First-principles data

formula  space group  system  functional  remark  result  measured
W2SSe3  P3m1  neutral O interstitial, 24-atom cell, from the pure elements  PBE+D3(BJ)  -  formation energy 0.12 eV  -
AlGaO₃(112̄0) slab  R3c  7.3 Å thick film  MACE-MPA-0 (machine-learned potential)  -  surface energy 1.54 J/m2  -
BaSn₂Zn₂(100) slab  P4/nmm  4.7 Å thick film  DFT-PBEsol  -  mean distance to the nearest neighbour 2.808 Å; distance between the film's outermost nuclei 2.740 Å; shortest distance between two atoms 2.618 Å  -
Sc3Al2N5  Immm  (001) surface, 15.2 Å film  MACE-MPA-0+D3(BJ) (machine-learned potential)  -  surface energy 3.14 J/m2  -
ordered Cs₀.₇₅Rb₀.₂₅Au  Im3̄m  -  PET-MAD-S 1.6 (machine-learned potential)  -  volume 37.5 Å³/atom  -
GeSi₂(010) slab  Imma  H-passivated thin film, t = 17.5 Å  HSE06@PBE  -  theoretical band gap 1.29 eV  -
B₄Co₂Mo  Immm  -  DFT-r2SCAN  -  density of states within about 0.2 eV of the Fermi level 0.262 states/eV per atom  -
Ni3FePd5Co3  P31m  -  WC  -  theoretical band gap 0.00 eV  -
Sb₂Se₃  Pnma  two-dimensional crystal, N = 2 layers  r²SCAN+D3(BJ)  doubtful  electron effective mass 0.20 m_e  -
TaNb  Pm-3m  (110) surface, 11.6 Å film  WC  -  density of states within about 0.2 eV of the Fermi level 1.338 states/eV per atom  -
TeSe  P3221  Sb substituting for Se, under +1.6% of biaxial strain in the (0001) plane, 1 in 12  PET-OMAD-S+D3(BJ) (machine-learned potential)  -  substitution energy -0.18 eV  -
ordered Hf₀.₂₅Ti₀.₇₅N(110) slab  P4/mmm  8.7 Å thick film  DFT-PBE  -  work function 2.55 eV  -
GeNi  -  (001)-oriented film, thickness ≈ 9 Å, Al substituted for the outermost Ge  rev-vdW-DF2  -  work function 4.23 eV  -
N₂SiZn  R3m  -  DFT-PBE  doubtful  static dielectric constant 11.4  -
Fe₂Ni(101̄1) slab  P3̄m1  9.9 Å thick film  DFT-PBEsol  -  density of states within about 0.2 eV of the Fermi level 1.198 states/eV per atom; spin polarisation near the Fermi level -62.65 %; largest spin moment on one atom 2.789 μB  -
LiGaS2  I-42d  -  DFT-PBE  -  theoretical band gap 2.84 eV  LiGaS2 (Pna21): optical gap 4.02 eV (at 80 K, from a Tauc plot of absorption, on a single crystal)
InSbSe3  R3m  sheet, 1 layer  PBE+D3(BJ)  doubtful  electron affinity 5.04 eV  -
4Hb-Se₂Ta  -  two-dimensional crystal, N = 2 layers  PBE+D3(BJ)  doubtful  work function 5.39 eV  -
Pt₃V(111) slab  Pm3̄m  6.7 Å thick film  BLYP  doubtful: it includes the strain energy of another functional's geometry  surface energy 1.25 J/m2  -
F₆LiP  R3̄  Ge at the P position, 1 in every 4, with +3% equibiaxial strain parallel to (0001) in the ordered crystal's frame  DFT-PBE  -  net spin moment of the cell 0.998 μB; largest spin moment on one atom 0.105 μB  -
CaF₁₂Mg₇O₂  Pm  -  DFT-PBEsol  -  density 3.257 g/cm³; mean distance to the nearest neighbour 2.010 Å; lattice constant a 4.926 Å; lattice constant b 6.844 Å; lattice constant c 7.124 Å; β of the conventional cell 93.36 °  -
C₂GeSi₂Sn  P3m1  Bi at the Si position (next to 4 C), site fraction 1/8  DFT (LDA)  -  density of states within about 0.4 eV of the Fermi level 0.138 states/eV per atom  -
Rh₂TiW(110) slab  P4/mmm  3.9 Å thick film  DFT-PBE  doubtful  density of states within about 0.2 eV of the Fermi level 0.606 states/eV per atom  -
B₂NP  P3m1  -  DFT (LDA)  -  volume 8.5 Å³/atom  -